monoclinic Cu2SiS3 (Cc) by r2SCAN → theoretical VBM–CBM gap 1.62 eV [experimental value: band gap = 2.56 eV (powder)]
orthorhombic MgAl<sub>2</sub>Sb<sub>2</sub>Te (No. 44) by HSEsol → theoretical VBM–CBM gap 2.10 eV
rhombohedral TlWF<sub>7</sub> (No. 146) by r2SCAN → theoretical VBM–CBM gap 3.84 eV
CsLuSiS4 (C2/m) by HSEsol → theoretical VBM–CBM gap 3.43 eV
trigonal KCdP<sub>7</sub> (No. 150) by HSE06 → theoretical VBM–CBM gap 2.77 eV
rhombohedral Ba<sub>2</sub>AsI (No. 166) by r2SCAN → theoretical VBM–CBM gap 1.51 eV
CaGe(PO4)2 (C2/c) by DD-r²SCANH with spin-orbit coupling → theoretical VBM–CBM gap 8.67 eV
trigonal CaBe<sub>2</sub>P<sub>2</sub> (No. 164) by HSE06 → theoretical VBM–CBM gap 1.36 eV